Computed values

| crystal | space group | case | theory | result | experimental value |
|---|---|---|---|---|---|
| TiSnSe4 | P3m1 | +2.25% uniaxial strain along [0001] | PET-MAD-S 1.6+D3(BJ) (machine-learned potential) | lowest optical phonon at the zone centre (negative if imaginary) 20.23 cm⁻¹ | - |
| Mo$_{3}$WS$_{8}$ | - | nanosheet | r²SCAN | calculated smallest direct gap 1.790 eV | - |
| SiO2 | P6222 | +1.2% biaxial strain in the (10-10) plane | rigid-ion Morse (force field) | volume 14.0 Å³ per atom | unstrained SiO2 (P6222): volume = 13.23 Å³/atom (diffraction) |
| In3AlSb4 | Cm | +3% biaxial strain in the (010) plane | PET-OMat-S+D3(BJ) (machine-learned potential) | energy relative to the unstrained cell 14.73 meV/atom; mean in-plane stress, positive in tension 2.303 GPa | - |
| orthorhombic GaIn$_{2}$P$_{3}$ | No. 20 | - | MACE-MPA-0 (machine-learned potential) | volume 24.7 Å³ per atom | - |
| tetragonal SnMgO$_{2}$ | No. 129 | - | rVV10 | hole mass (harmonic mean over directions) 0.909 m_e | - |
| monoclinic NbAlAs$_{2}$Cl$_{2}$ | No. 10 | - | r2SCAN+D3(BJ) | formation energy -0.59 eV per atom | - |
| trigonal Ga$_{3}$InTe$_{4}$ | No. 156 | - | PET-MAD-S 1.6+D3(BJ) (machine-learned potential) | elastic constant C44 10.43 GPa; Poisson's ratio (Hill average) 0.246 | - |